DFT results

GW (G0W0 from PBEsol) predicts that NiAs-type MgSe (space group P63/mmc) has a computed smallest direct gap of 3.672 eV. As measured, MgSe (zinc blende, F-43m) has a band gap of 4.05 eV (300 K).

GW (G0W0 from PBE) gives NaLi₂Sb (space group No. 225) (under 5 GPa pressure) a computed smallest direct gap of 3.376 eV.

PBEsol gives zincblende ZnTe a computed smallest direct gap of 1.267 eV. Measurements on ZnTe (F-43m) find a band gap of 2.2 eV (cubic, 298 K).

PBE0 predicts that Nowotny–Juza LiZnP has a computed smallest direct gap of 3.126 eV.

r2SCAN+D3(BJ) predicts that GaAlO3 (space group R3m) (-0.5% biaxial strain in the (0001) plane) has a computed smallest direct gap of 2.697 eV. Experimentally, GaAlO3 (alloy, R-3c) has a band gap of 6.45 eV (film, XPS energy-loss onset).

HSE06@PBE predicts that rocksalt NaI (under 1.5 GPa pressure) has a computed smallest direct gap of 4.900 eV. In the lab, NaI (Fm-3m) at ambient pressure shows a band gap of 5.9 eV (at an uncertain temperature).

HSE06@PBE gives CaCN2 (space group R-3m) a computed smallest direct gap of 5.638 eV.

r2SCAN gives rorisite (CaFCl) (space group No. 129) (under 2 GPa pressure) a computed smallest direct gap of 6.271 eV.